At the MS2 level, the (10-10) surface of hcp Al (P63/mmc) (9.8 Å film) shows a density of states within about 0.4 eV of the Fermi level of 0.453 states/eV per atom.
According to DFT-PBEsol, the tetragonal CoFe₂V(110) surface (P4/mmm) (4.0 Å film) (remark: doubtful) has a density of states within about 0.2 eV of the Fermi level of 1.016 states/eV per atom, a spin polarisation near the Fermi level of -40.46 % and a largest spin moment on one atom of 2.107 μB.
According to DFT-PBE, the FeB-type titanium monosilicide(100) surface (Pnma) (13.1 Å film) has a work function of 2.95 eV.
At the r2SCANh level, hexagonal lanthanum chloride shows a calculated widest gap near the Fermi level of 5.522 eV and a calculated gap between filled and empty levels of 5.522 eV. When LaCl3 (P63/m) is measured, the band gap is 7.0 eV.
At the LDA (VWN) level, the orthorhombic AgAu₂Sn(010) surface (Cmcm) (10.2 Å film) (remark: doubtful) shows a density of states within about 0.2 eV of the Fermi level of 0.383 states/eV per atom.
According to r2SCAN+rVV10, the (001) surface of stishovite (SiO2) (P42/mnm) (12.1 Å film) (remark: doubtful: it includes the strain energy of another functional's geometry) has a surface energy of 3.22 J/m2. When SiO2 (amorphous) is measured, the mean surface energy is 0.26 J/m² (296 K, total surface energy (enthalpy), heat of solution).
At the DFT-HSE06 level, the 3C-aluminum nitride(110) surface (7.7 Å film) shows a calculated band gap of 3.55 eV. Experiment gives bulk AlN (zincblende, F-43m) a band gap of 5.34 eV.
At the WC level, a free-standing 2D crystal of BiSbSe₃ shows an electron affinity of 5.10 eV.
At the DFT (LDA) level, a neutral native As interstitial in monoclinic AlAs₅Ga₂In₂ (Cm) (30-atom cell, from the pure elements) (remark: doubtful: it includes the strain energy of another functional's geometry) shows a formation energy of 2.14 eV.
According to DFT-PBEsol, F replacing O in ilmenite-type lithium niobate (R3̄) (1 in 24) has a net spin moment of the cell of 1 μB and a largest spin moment on one atom of 0.175 μB.
According to DFT-PBE, triclinic Hf₃O₈Zr (P1) has a volume of 11.3 Å³/atom.
According to mBJ, Au substituting for Pd in ScPdSb (Imm2) (under +0.75% of biaxial strain in the (110) plane (on the ordered crystal's own axes), 1 in 8) (remark: doubtful) has a net spin moment of the cell of 0.259 μB and a largest spin moment on one atom of 0.014 μB.
At the PET-OMat-S (machine-learned potential) level, tetragonal CoH₂Ni (P4/mmm) shows a volume of 6.4 Å³/atom.
At the DFT-r2SCAN level, hexagonal AlI₃O₉ (P6₃) (remark: doubtful) shows a formation energy of -0.92 eV/atom.
According to SevenNet-0 (machine-learned potential), Pt (platinum) has a volume of 15.8 Å³/atom. Experimentally, Pt (Fm-3m) has a volume of 15.09 Å³/atom (diffraction).
According to PET-OMat-S+D3(BJ) (machine-learned potential), a free-standing 2D crystal of monoclinic Mo₂Se₃Te (Cm) (1 layer) has a cleavage energy of 0.56 J/m2.
At the HSE03 level, the tetragonal BCu₂GaSe₄(100) surface (I4̄) (10.8 Å film) shows a calculated band gap of 0.72 eV.
At the DFT-PBE level, NdO (Fm-3m) shows a net magnetic moment of 1.82 μB/atom.
According to DFT (LDA), the (110) surface of Ni (Fm-3m) (14.7 Å film) has a work function of 4.42 eV. As measured, it has a work function of 5.04 eV (fcc, single crystal, (110) face, photoemission).
According to PBE+D3(BJ), a sheet of MoSTe (P63mc) (3 layers) has a cleavage energy of 0.86 J/m2.
According to DFT-PBEsol, the orthorhombic Ge₂Si₃Sn(100) surface (Imm2) (6.0 Å film, hydrogen-capped) has a calculated smallest direct gap of 1.008 eV.
According to DFT-PBE, the tetragonal dimanganese arsenide(001) surface (19.0 Å film) has a mean distance to the nearest neighbour of 2.465 Å, a distance between the film's outermost nuclei of 16.62 Å and a shortest distance between two atoms of 2.428 Å.
According to PET-OMat-S (machine-learned potential), Cl replacing S (next to 3 Nb) in hexagonal MoNbS₄ (P6̄m2) (1 in 16) (remark: doubtful: it includes the strain energy of another functional's geometry) has a substitution energy of -0.97 eV.
At the MACE-MPA-0 (machine-learned potential) level, monoclinic Ge₂O₈SiSn (C2) shows a bulk modulus of 16 GPa.
According to DFT-PBEsol, a neutral vacant Si site in monoclinic Ge₂Si (C2/m) (under +0.5% of biaxial strain in the (001) plane ({311} on the underlying cubic axes), 36-atom cell) (remark: doubtful) has a net spin moment of the cell of 0.250 μB and a largest spin moment on one atom of 0.035 μB.
According to DFT-r2SCAN, the tetragonal CrN₅Nb₄(110) surface (I4/mmm) (8.6 Å film) (remark: not the ground state) has a work function of 3.02 eV.
According to DFT-r2SCAN, L12 Fe3Pt (Pm-3m) has a net magnetic moment of 2.27 μB/atom. In experiments on Fe3Pt (Pm-3m), the saturation moment per atom is 2.15 μB.
According to DFT-PBEsol, a neutral vacant In site in orthorhombic AlInN₄Sc₂ (Pmm2) (32-atom cell) (remark: doubtful: the moment doesn't fit the electron count, so bands are partly filled on this k-mesh) has a net spin moment of the cell of 1.825 μB and a largest spin moment on one atom of 0.186 μB.
According to DFT-HSE06, cubic aluminum phosphide has a calculated band gap of 2.28 eV. In experiments on it, the band gap is 2.45 eV (300 K, indirect).
According to MS2, monoclinic Cd₂MgTe₄Zn (Cm) has a hole mass (harmonic mean over directions) of 0.259 m_e.
According to SevenNet-l3i5+D3(BJ) (machine-learned potential), a neutral F interstitial in HfZrTiGeO8 (I-4) (24-atom cell, from the pure elements) has a formation energy of 0.81 eV.
At the rev-vdW-DF2 level, V substituting for Ti in 1T-TiS2 (P-3m1) (under +1% of biaxial strain in the (0001) plane, 1 in 9) shows a lattice constant a of 3.417 Å, a lattice constant c of 5.605 Å, a mean distance from the doped site to its 6 nearest neighbours of 2.389 Å and a change in volume per atom of -0.371 %.